Simulation summary

| Crystal | Space group | Case | lab value | Functional | Remark | Result |
|---|---|---|---|---|---|---|
| cubic perovskite SrNbO₃ | Pm3̄m, cubic | - | - | PET-MAD-S 1.6 (machine-learned potential) | - | lowest optical phonon at the zone centre (negative if imaginary) 91.64 cm⁻¹ |
| SiSe2 | C2 | - | SiSe2 (phase not stated): band gap 2.4 eV | HSE06@PBE | - | calculated band gap 2.3 eV |
| NbWO₄ | I4̄m2, tetragonal | - | - | LDA | - | volume 11 Å³/atom |
| CuPt | P4/mmm, tetragonal | under +1.5% shear between [100] and [001] | - | r2SCAN | - | density of states within about 0.2 eV of the Fermi level 0.823 states/eV per atom; energy relative to the unstrained cell 0.859 meV/atom; shear stress 1.382 GPa |
| scandium orthoniobate (ScNbO₄) | P4̄m2, tetragonal | - | ScNbO4 (monoclinic wolframite-type, P2/c): band gap 4.8 eV (powder, UV-vis diffuse reflectance) | PBE0 | - | calculated band gap 4.0 eV |
| cubic lead titanium oxide | - | Pmmm initial structure | - | HSE06 | - | calculated smallest direct gap 2.665 eV |
| CoPd | P6̄m2, hexagonal | uniaxial strain ∥ [0001]: -1.5% | unstrained CoPd (phase not stated): saturation moment per atom 1.16 μB | r2SCAN | - | magnetic moment 1.2 μB/atom |
| 6H-ZnS | P63mc | started as P63mc (form 2) | band gap 3.84 eV (6H) | r2SCAN | - | calculated band gap 2.7 eV |
| palladium ditelluride (PdTe₂) | Pa3̄, cubic | - | PdTe2 (P-3m1): formation enthalpy -0.2617 eV/atom (298.15 K, solution calorimetry) | rev-vdW-DF2 | - | formation energy -0.3 eV/atom |
| rock-salt yttrium monoarsenide | Fm3̄m, cubic | - | - | PBEsol | - | density of states within about 0.2 eV of the Fermi level 0.118 states/eV per atom |
| AgScPt₃O₈ | R3m, rhombohedral | - | - | PBEsol | - | density 8.946 g/cm³; mean distance to the nearest neighbour 2.043 Å; lattice constant a 6.166 Å; lattice constant c 14.65 Å; mean distance from the Sc site to its 6 nearest neighbours 2.177 Å |
| Zr3Se | P6322 | - | - | PBE | - | density 6.213 g/cm³; mean distance to the nearest neighbour 2.586 Å; lattice constant a 6.115 Å; lattice constant c 5.821 Å; mean distance from the Se site to its 6 nearest neighbours 2.586 Å |
| NaNbN₂ | R3̄m, rhombohedral | uniaxial strain ∥ [11̄00]: +2% | - | PBE | - | energy relative to the unstrained cell 5.237 meV/atom; uniaxial stress, positive in tension 7.050 GPa |
| zinc-blende AlP | F-43m | +1.12% shear strain between [110] and [001] | - | r2SCAN | - | lowest optical phonon at the zone centre (negative if imaginary) 437.7 cm⁻¹ |
| TlInN₂ | P3m1, trigonal | - | - | PBE | - | formation energy 0.4 eV/atom |
| zinc-blende indium monophosphide | - | - | volume 25.27 Å³/atom (diffraction) | GFN1-xTB (tight binding) | - | volume 27 Å³/atom |
| Ba₂SrTi₃O₉ | Pmm2, orthorhombic | under +1.5% shear between [100] and [001] | - | PBE | doubtful: the cells may differ in a second way, such as a distortion that only some of them made, so their differences needn't come from the stated change | hole mass (harmonic mean over directions) 1.282 m_e; energy relative to the unstrained cell 0.168 meV/atom; shear stress 0.953 GPa |
| MgZn₅O₆ | P4̄m2, tetragonal | +1.5% uniaxial deformation along [100], cell otherwise fixed | - | PBE | - | mean distance to the nearest neighbour 2.007 Å; shortest distance from Zn to its first shell of neighbours 2.010 Å; longest distance from Zn to its first shell of neighbours 2.018 Å |
| NaPSeTe | R3m | - | - | PBEsol | - | density 4.571 g/cm³; mean distance to the nearest neighbour 2.740 Å; lattice constant a 3.897 Å; lattice constant c 21.59 Å; mean distance from the P site to its 6 nearest neighbours 2.689 Å |
| α-caesium lead iodide | - | - | - | GW (G0W0@LDA) | - | calculated band gap 2.0 eV |
| cubic lanthanum aluminum oxide | - | -2.25% (001) biaxial strain | unstrained LaAlO3 (perovskite, R-3c): band gap 5.6 eV | GW (G0W0@PBE) | - | calculated band gap 4.2 eV |
| h-BN | P63/mmc | +0.75% uniaxial strain along [1-100] | - | rVV10 | doubtful | hole mass (harmonic mean over directions) 1.053 m_e |
| MgFeO₂ | Pmmm, orthorhombic | +0.5% (001) biaxial strain | - | PBE | - | energy relative to the unstrained cell 0.372 meV/atom; mean in-plane stress, positive in tension 1.269 GPa |
| SiGe | R-3m | +1% biaxial strain in the (10-10) plane | - | PET-OMat-S (machine-learned potential) | - | lowest optical phonon at the zone centre (negative if imaginary) 83.19 cm⁻¹ |